[HSE06] Sr₃Ta₂O₈ [No. 88]: computed min. direct gap = 5.75 eV
[HSE06] ScZrV₂O₆ [No. 146]: computed min. direct gap = 1.07 eV
[HSE06] MnPo [No. 216]: computed min. direct gap = 2.18 eV
[r²SCANh] KNaNb₂O₄F₄ [No. 62]: computed min. direct gap = 3.97 eV, theoretical density = 3.77 g cm⁻³
[HSE06] Dy₆WO₁₂ [No. 14] (remark: 4f levels left out): computed min. direct gap = 4.33 eV
[HSE06] Rb2Hg2ZnSnSb4 [P21212]: computed min. direct gap = 0.54 eV, computed SOC-corrected band gap = 0.40 eV, theoretical density = 5.48 g cm⁻³, energy relative to the most stable decomposition products = 71 meV atom⁻¹
[HSE06] Hg₂TeI₂ [No. 198]: computed min. direct gap = 2.46 eV
[HSE06] SrMnO3 [Pm-3m]: computed min. direct gap = 1.98 eV, computed SOC-corrected band gap = 1.97 eV, theoretical density = 5.86 g cm⁻³, energy relative to the most stable decomposition products = 48 meV atom⁻¹; vs experimental value: SrMnO3 (4H hexagonal perovskite, P63/mmc): band gap = 2.5 eV (film, UV-Vis transmission)